Calculated properties

## Na2U2PuSe6 (#12)
r²SCAN+rVV10 results
average volume per atom: 28.4 A^3/atom

## AuInAl (#129)
r2SCAN results
unscreened free-carrier plasma energy ħω_p: 7.36 eV
lowest of the three principal unscreened plasma energies: 6.90 eV
first (lowest) plasmon energy: 11.36 eV
−ε′/ε″ (633 nm): 0.11
solar absorptance at zero transmittance: 30 %
T_vis of a 10 nm film: 28 %

## RbK2IF8 (I-4m2)
r²SCAN shifted to the HSE06 gap with spin–orbit coupling results
static index of refraction (electronic only): 1.61
high-frequency dielectric constant: 2.61
real part of the complex refractive index at 589 nm: 1.65
long-wavelength refractive-index anisotropy: 0.002
birefringence value (Δn) at λ = 589 nm: 0.002
Abbe's number: 26

## SrCaRhCu (#38)
r2SCAN results
imaginary part of the interband dielectric function at 3 eV: 9.9
imaginary part of the interband dielectric function at 5 eV: 3.3

## Bi2S2ICl (Pmm2)
r²SCAN with spin–orbit coupling results
r2SCAN band gap with spin-orbit coupling: 0.75 eV

## TiVS2 (#51)
r2SCAN results
L* value: 69
a*: 1
b* value: 7
colour coordinate C* (CIELAB): 7

## V2Pd6Au (#12)
r2SCAN results
elastic stiffness C11: 263 GPa
elastic stiffness C12: 142 GPa
elastic stiffness C13: 116 GPa
elastic stiffness C22: 220 GPa
elastic stiffness C23: 152 GPa
elastic stiffness C33: 254 GPa

## Sr (#166)
r2SCAN results
average volume per atom: 56.6 A^3/atom
lab value: Sr (Fm-3m): volume 56.32 Å³/atom (diffraction)

## Y6Ni2Ru (#71)
r2SCAN results
mean Bader atomic volume of yttrium: 19.8 Å³
mean Bader atomic volume of nickel: 25.4 Å³
mean Bader atomic volume of ruthenium: 38.8 Å³

## C13H11CuN3O2S (P-1)
r²SCAN+rVV10 results
mean Bader atomic volume of copper: 10.5 Å³
mean Bader atomic volume of carbon: 10.1 Å³
mean Bader atomic volume of oxygen: 17.4 Å³
mean Bader atomic volume of nitrogen: 15.3 Å³
mean Bader atomic volume of hydrogen: 4.9 Å³
mean Bader atomic volume of sulfur: 29.4 Å³

## Nb2O5 (#11)
r²SCAN with spin–orbit coupling results
r2SCAN band gap with spin-orbit coupling: 3.06 eV
lab value: Nb2O5 (phase not stated): band gap 3.4 eV (n-type)

## ScGaTe3 (#62)
r²SCAN+rVV10 results
bulk modulus of elasticity: 26.2 GPa

## ordered ScPt2Ga0.5Al0.5 (#123)
r2SCAN results
closest Pt–Al contact distance: 2.74 Å
closest Sc–Pt contact distance: 2.74 Å
closest Pt–Ga contact distance: 2.77 Å

## PtGeSe (P213)
r2SCAN results
Pugh's ductility index (B/G): 1.72
longitudinal wave velocity: 4.82 km s⁻¹
speed of sound (transverse waves): 2.76 km s⁻¹
average elastic wave velocity vm: 3.06 km s⁻¹
TD: 344 K
theoretical minimum κL: 0.82 W m-1 K-1

## HfTiGaC (#164)
r2SCAN results
computed Eg (with SOC): 0.00 eV

## Y2Cr4Al3C3 (C2/c)
r2SCAN results
average QTAIM charge of Y: 1.65 e
average QTAIM charge of Cr: 0.77 e
average QTAIM charge of Al: -0.46 e
average QTAIM charge of C: -1.67 e

## LaAsS (#139)
r2SCAN results
imaginary part of the interband dielectric function at 0.5 eV: 1.1
imaginary part of the interband dielectric function at 0.75 eV: 3.7
imaginary part of the interband dielectric function at 1 eV: 8.8
imaginary part of the interband dielectric function at 1.25 eV: 5.1
imaginary part of the interband dielectric function at 1.5 eV: 3.5
imaginary part of the interband dielectric function at 2 eV: 2.3

## Sr3In2Ge (#63)
r2SCAN results
small-sphere absorption in water over the 400–700 nm range: 18 μm²/μm³
small-sphere absorption in water over the 700–1350 nm range: 7.4 μm²/μm³

## Fr2UCl6 (P-3m1)
r²SCAN+U results
saturation magnetization: 0.075 T

## Re2N (P63/mmc)
r2SCAN results
density of electronic states at εF: 0.33 per eV per atom

## Y2Rh3CuGe4 (#115)
r2SCAN results
shear elastic modulus: 30.5 GPa
elastic modulus: 85.2 GPa
Poisson's coefficient ν: 0.40
calculated density: 7.98 g/cc
bulk modulus of elasticity: 137 GPa
elastic anisotropy index Aᵁ: 1.4

## LaY2ScS4 (P2/m)
r2SCAN results
3p orbital population per S atom (occupied states): 4.6
occupied S 3p band center relative to the Fermi level: -5.29 eV

## ZrPd5Al (P4/mmm)
r2SCAN results
elastic stiffness C11: 236 GPa
elastic stiffness C12: 131 GPa
elastic stiffness C13: 130 GPa
elastic stiffness C33: 235 GPa
elastic stiffness C44: 77.3 GPa
elastic stiffness C66: 89.3 GPa

## PrCu4Al8 (#139)
r2SCAN results
partial DOS of Pr 5d states at EF per eV and Pr atom: 0.56
partial DOS of Cu 3d states at EF per eV and Cu atom: 0.062
partial DOS of Al 3p states at EF per eV and Al atom: 0.17